First-principles data

compound; space group; measured; functional; result
Rb3S4V; Pnma; volume = 29.94 Å³/atom (153 K, diffraction); r2SCAN+rVV10; average volume per atom 29.8 Å³/atom
Ba2Zn2As2O; P63/mmc; -; r2SCAN; "avg. Bader vol. (Ba) 25.9 Å³; avg. Bader vol. (Zn) 15.5 Å³; avg. Bader vol. (As) 33.3 Å³; avg. Bader vol. (O) 13.6 Å³"
Cs3NpPm3S8; R-3m; -; r2SCAN+rVV10; "S 3p orbital occupancy per atom 4.8; VBM-referenced center of mass of the occupied S 3p partial DOS -1.91 eV"
fcc tin; -; -; r2SCAN; DOS at the Fermi level 0.51 per eV per atom
AlAuCa; P4/nmm; -; r2SCAN; average interband dielectric loss factor ε″ over the 800–2500 nm band 14
C28H40N4O4; P-1; -; r2SCAN+rVV10; average volume per atom 8.4 Å³/atom
InPd2Pt6; C2/m; -; r2SCAN; ρλ along the worst axis 8.83 ×10⁻¹⁶ Ω m²
Rb2Mg3S4; Ibam; -; r2SCAN+rVV10; electron band mass 0.31 m0